Calculated properties

When orthorhombic Ag₉InSnBi (Amm2, orthorhombic) is calculated with PBEsol, the ΔE_f is -0.01 eV atom⁻¹. We ran MACE-MPA-0 (machine-learned potential) on pyrophanite (MnTiO3) (R-3) (+1% uniaxial strain along [0001]) and found that its strain energy per atom is 0.679 meV/atom and its axial stress under uniaxial loading (tensile positive) is 1.917 GPa. When YAl7N8 (Cmmm) is calculated with PBEsol, the cell volume per atom is 9.1 Å3/atom. When orthorhombic CrAlO₂Cl₂ (Pmm2, orthorhombic) (+3% uniaxial strain along [010]) is calculated with LDA+U (remark: doubtful), the hole eff. mass (directional harmonic avg.) is 1.352 m_e. Measurements on unstrained In2O3 (Ia-3) find a band gap of 2.6 eV. We ran PBE0@PBE on corundum-type In₂O₃ (R-3c, rhombohedral) (+3% uniaxial strain along [0001]) and found that its theoretical E_g^dir is 3.297 eV. When monoclinic ordered Cs₀.₅Na₁.₅Se₃ (Cm, monoclinic) is calculated with PET-MAD-S 1.6 (machine-learned potential), the incompressibility is 19 GPa. When monoclinic SnSi₂O₆ (C2, monoclinic) (-0.75% biaxial strain in the (001) plane) is calculated with optB88-vdW, the cell volume per atom is 13.5 Å3/atom. When hexagonal HfCo₆Ge₄Si₂ (P-6m2, hexagonal) is calculated with vdW-DF-cx, the N(E) within ~0.4 eV of E_F is 0.698 states/eV per atom. We ran PBEsol on 21R-SiC (R3m, rhombohedral) (+1.6% biaxial strain in the (0001) plane) and found that its strain perpendicular to the (0001) plane is -0.326 %. When tetragonal Pb₂HfNbO₆ (P4/mmm, tetragonal) (P4/mmm order with 33% unlike pairs) is calculated with optB88-vdW (remark: doubtful: it includes the strain energy of another functional's geometry), the energy per atom referenced to the Fm-3m atomic arrangement is -12.73 meV/atom. When monoclinic H₂CdGeO₄ (Pm, monoclinic) (-0.5% biaxial strain in the (001) plane) is calculated with MACE-MPA-0 (machine-learned potential), the cell volume per atom is 9.4 Å3/atom. In experiments on GaAl2N3 (alloy, P63mc), the band gap is 4.87 eV (film, optical transmittance and reflectance). When trigonal GaAl₂N₃ (P3m1, trigonal) is calculated with LDA, the theoretical E_g^dir is 3.270 eV.